- InScBr4 (C2/m, no. 12): r2SCAN+rVV10 shifted to the HSE06 gap refractive index at 589 nm (perpendicular to the bc plane) 2.12, refractive index at 589 nm (along b) 2.26, refractive index at 589 nm (along c) 2.49
- SnWF5 (C2/c): r2SCAN+U electrons per atom (filled shells, Sn 5s) 1.8, band centre from the valence band top (filled shells, Sn 5s) -4.00 eV, electrons per atom (filled shells, Sn 5p) 0.8, band centre from the valence band top (filled shells, Sn 5p) -4.92 eV, electrons per atom (filled shells, W 5d) 3.8, band centre from the valence band top (filled shells, W 5d) -2.41 eV
- Ir2CaAs2 (P4/nmm, no. 129): DFT (r2SCAN) absorption of a small sphere in water (400 to 700 nm) 20 μm²/μm³, absorption of a small sphere in water (700 to 1350 nm) 6.5 μm²/μm³
- SnP2S6 (R3, no. 146): r2SCAN+rVV10 shifted to the HSE06 gap refractive index at long wavelengths 2.55, electronic permittivity 6.52, refractive index at 589 nm 2.77, birefringence at long wavelengths 0.283, birefringence at 589 nm 0.364, onset of direct absorption at 1 per μm 2.41 eV [experiment: electronic permittivity = 6.645 (single crystal, in the basal plane, constant term A)]
- Al4ZnAg (C2/m, no. 12): DFT (r2SCAN) (remark: metallic, and in good metals electrons carry most of the heat) bulk over shear modulus 2.44, longitudinal sound speed 5.49 km/s, transverse sound speed 2.83 km/s, mean sound speed 3.17 km/s, Debye temperature 375 K, minimum lattice thermal conductivity 0.98 W/(m K)
- Fe6CN (R-3, no. 148): DFT (r2SCAN) magnetisation 2.05 T, spin polarisation at Fermi level -36 %
- Sr2FeSbO6 (P-1): r2SCAN+U field gradient Vzz (Sb) 0.56 ×10²¹ V/m², field gradient's asymmetry (Sb) 0.37, quadrupole coupling size (Sb) 7.32 MHz, highest NQR line (Sb) 2.14 MHz
- Zr9O2N4 (P-3c1, no. 165): DFT (r2SCAN) shear modulus 119 GPa, Young's modulus 299 GPa, Poisson ratio 0.25, density 6.97 g/cm³, hydrostatic bulk modulus 199 GPa, universal anisotropy index 0.02
- Sc4Ga2O (I4/mmm): DFT (r2SCAN) interband ε2 (0.5 eV) 16, interband ε2 (0.75 eV) 30, interband ε2 (1 eV) 39, interband ε2 (1.25 eV) 40, interband ε2 (1.5 eV) 25, interband ε2 (2 eV) 15
- Sn6Fe6Gd (Cmcm, no. 63): DFT (r2SCAN) (remark: metallic, and in good metals electrons carry most of the heat) bulk over shear modulus 1.58, longitudinal sound speed 4.62 km/s, transverse sound speed 2.71 km/s, mean sound speed 3.00 km/s, Debye temperature 343 K, minimum lattice thermal conductivity 0.82 W/(m K)
- IrSc2Si (Amm2, no. 38), 193Ir nuclear gamma resonance (NGR) spectrum: DFT (r2SCAN) isomer shift against Ir metal (Ir) 1.93 mm/s
- MnCrWV (F-43m, no. 216): DFT (r2SCAN) absorption of a small sphere in water (400 to 700 nm) 7.4 μm²/μm³, absorption of a small sphere in water (700 to 1350 nm) 3.5 μm²/μm³
- RhMg11La (C2/m, no. 12): DFT (r2SCAN) states at the Fermi level 0.53 per eV per atom
- Sn2CaSrCl8 (P-1, no. 2), 119Sn nuclear gamma resonance (NGR) spectrum: r2SCAN+rVV10 isomer shift against CaSnO3 or SnO2 (Sn) 4.10 mm/s, quadrupole splitting (Sn) 0.64 mm/s, field gradient Vzz (Sn) -7.57 ×10²¹ V/m², field gradient's asymmetry (Sn) 0.33
- PtBaCl4 (I-4m2, no. 119): r2SCAN+rVV10 shifted to the HSE06 gap refractive index at 589 nm (across c) 1.89, refractive index at 589 nm (along c) 1.70
- CuRhNiTa (I-4m2, no. 119): DFT (r2SCAN) elastic constant (C11) 290 GPa, elastic constant (C12) 202 GPa, elastic constant (C13) 208 GPa, elastic constant (C33) 332 GPa, elastic constant (C44) 117 GPa, elastic constant (C66) 149 GPa